First-principles data

compound	space group	case	observed	theory	result
2H-tantalum disulfide	-	-	a = 3.317, c = 12.11 Å (powder XRD), density = 6.86 g/cm³ (hexagonal)	PBE+D3(BJ)	unit cell dimension a 3.301 Å; unit cell dimension c 12.03 Å; volumetric mass density 7.171 g/cm3; ⟨dNN⟩ 2.467 Å; mean interlayer distance 6.015 Å
GaIn2PAs2	No. 44	(010) surface, 8.3 Å slab	-	DFT (PBEsol)	⟨dNN⟩ 2.503 Å; slab thickness d between the centres of the outermost atoms 6.934 Å; separation of the closest pair of atoms 2.405 Å
orthorhombic zinc silicon nitride	No. 33	(100) surface, 5.2 Å slab	-	DFT (PBEsol)	ionization potential 5.61 eV
BaCaNb2O6 (barium calcium niobium oxide)	No. 123	-	-	DFT (PBEsol)	electronic density of states near the Fermi level (within about 0.4 eV) 0.241 states/eV per atom